Computed values

According to r²SCAN, AgLaCa$_2$F$_8$ (I4/mmm, No. 139) has a lattice thermal conductivity in its best direction at 300 K by the Boltzmann equation in r2SCAN of 2.88 W/(m K). According to r²SCAN, HfIrZn (Cmcm) has a volume of 17 Å³ per atom. In the lab, Ho6WO12 (R-3) shows a volume of 13.48 Å³/atom (diffraction). According to r²SCAN+rVV10, Ho6WO12 (R-3) has a volume of 13 Å³ per atom. Experimentally, PtS (cooperite, P42/mmc) has a formation enthalpy of -81.6 kJ/mol. At the optB86b-vdW level, PtS (R$\bar{3}$m, No. 166) shows a formation energy of -0.3 eV per atom.